First-principles data

At the PET-MAD-S 1.6+D3(BJ) (machine-learned potential) level, PbSrSTe (R3m) shows an arithmetic mean of the Voigt and Reuss shear moduli of 25.59 GPa, an E_VRH of 64.41 GPa, an elastic stiffness coefficient c11 of 76.57 GPa, an elastic stiffness coefficient c12 of 25.79 GPa, an elastic stiffness coefficient c13 of 32.55 GPa and an elastic stiffness coefficient c33 of 65.73 GPa. According to r2SCAN meta-GGA, SrFe2Se4 (I4/m, tetragonal) ((001) in-plane biaxial strain of +2.4%, no out-of-plane cell relaxation) has a density of states within about 0.2 eV of the Fermi energy of 0.486 states/eV per atom, a spin polarization near the Fermi level of 84.78 % and a largest on-site spin moment of 2.846 μ_B. According to GW (G0W0@r2SCAN), Bi3InSe6 (R-3m, rhombohedral) (R-3m ordered phase, 17% dissimilar pairs) has a calculated band-gap energy of 0.9 eV. In the lab, Bi1.5In0.5Se3 (alloy, R-3m) shows a band gap of 0.6 eV (film, optical). According to HSE12, CdZn2STe2 (C222, orthorhombic) (biaxially strained by -1% in the (001) plane) has a calculated E_g^dir of 1.081 eV. At the OFR2 level, PdCu2Ag (P4/mmm, tetragonal) shows a V/N of 14 Å3/atom. According to BEEF-vdW, Mn3Pt7 (C2/m, monoclinic) (ferromagnetic) has a net magnetization of 1.3 μ_B/atom. At the mBJ level, chalcopyrite ZnSiAs2 (+3.6% strain along the [001] axis, no transverse cell relaxation) shows a calculated band-gap energy of 1.8 eV. Experiment gives unstrained ZnSiAs2 (I-42d) a band gap of 1.7 eV. At the DFT (PBEsol) level, MgAl2Te4 (Ama2) (on the lattice of MgGa2Te4) shows a bulk modulus B of 30 GPa. At the DFT (PBEsol) level, CSi7 (P-4m2, tetragonal) (under uniaxial strain of -3% in the [110] direction) shows a density of states within about 0.2 eV of the Fermi energy of 0.074 states/eV per atom, a strain-induced change in total energy of 6.495 meV/atom and a uniaxial stress σ (positive in tension) of -3.824 GPa. According to DFT (PBEsol), Ca2NiPtO6 (P-3m1, trigonal) has an effective mass of electrons of 1.10 m_e. At the SevenNet-l3i5 (machine-learned potential) level, Cr2B3 (Cmcm, orthorhombic) (under uniaxial strain of +0.5% in the [010] direction) shows a V/N of 8 Å3/atom. In the lab, unstrained Cr2B3 (Cmcm) shows a volume of 8.10 Å³/atom (diffraction). At the r2SCAN meta-GGA level, AgAuSn (F-43m, cubic) shows an enthalpy of formation of -0.1 eV/atom.